Sr2TiSnO6 (P4/mmm), under an applied pressure of 5 GPa
functional: PBEsol
remark: doubtful: the k-points may have missed a band edge, or a crossing of bands
calculated bandgap energy: 3.00 eV

Cs2FCl (R-3m)
functional: PBE
calculated bandgap energy: 4.94 eV

Li2NbSe2 (P-4m2), biaxial ε∥ = +0.8%, (001) plane
functional: BLYP
calculated bandgap energy: 0.00 eV

Ga2PAs (P3m1)
functional: HSEsol
calculated bandgap energy: 1.53 eV
observed: Ga2PAs (alloy, F-43m): band gap 2.0 eV (300 K)